Compound; Symmetry; System; experimental value; Method; Volume [Å³ per atom]
cubic MnRu2Bi; #225; -; -; SevenNet-0 (machine-learned potential); 16.2
NbPSe; Immm; -; volume = 17.15 Å³/atom (diffraction); BEEF-vdW; 17.8
monoclinic In3GaP3As; #6; at 4 GPa; -; r2SCAN; 23.7
monoclinic vanadium pentafluoride (VF5); #9; at 2 GPa; VF5 (Pnma) at ambient pressure: volume = 14.16 Å³/atom (diffraction); HSE06+D3(BJ); 13.0
SnGe3O6; R3; at 1.5 GPa; -; optB88-vdW; 14.1
Ag2CdSe4; I41/a; at 8 GPa; -; HSEsol; 19.9
monoclinic Mg8SeSTe6; #6; -; -; HSE06; 31.2
monoclinic CaNbVO6; #8; -; -; PBEsol; 12.8
cubic LiHfPdIn; #216; -; -; BLYP+SOC; 18.0
Hf5ZrO6; P-6; -; -; PBEsol; 12.3
tetragonal KRb3Pt2H4; #115; -; -; r2SCAN+D3(BJ)-ATM; 25.3
tetragonal ordered Cs0.25K0.75H; #139; -; -; LDA; 22.9
Cd2Hg3S2Te3; R3m; -; -; LDA; 29.9
PbZrO3; R-3; -; PbZrO3 (Pbam): volume = 14.27 Å³/atom (100 K, diffraction); PET-OMat-S (machine-learned potential); 18.2
monoclinic Au2Al2SeS3; #5; -; -; HISS; 21.5
rhombohedral SrZrN2; #166; +1.2% biaxial strain in the (0001) plane; -; HSE06; 14.7
Pd9InSn2; P-3m1; -; -; PBEsol; 15.7
trigonal ordered Sn0.125Si0.375Ge0.5; #156; -; -; MS-PBEl; 23.2
monoclinic GaAlB2P4; #6; -; -; HSE06; 15.9
Zr2AlC MAX phase; -; -; -; HISS+SOC; 17.2
CsAuCdTe2; Cmme; -; -; SevenNet-0 (machine-learned potential); 40.0
tetragonal BaMgAsBr; #129; -; -; vdW-DF-cx; 28.5
orthorhombic YGa; #63; -; volume = 23.79 Å³/atom (diffraction); r2SCAN; 23.9
Mg6ZnSi; Pm-3; -; -; LDA; 18.7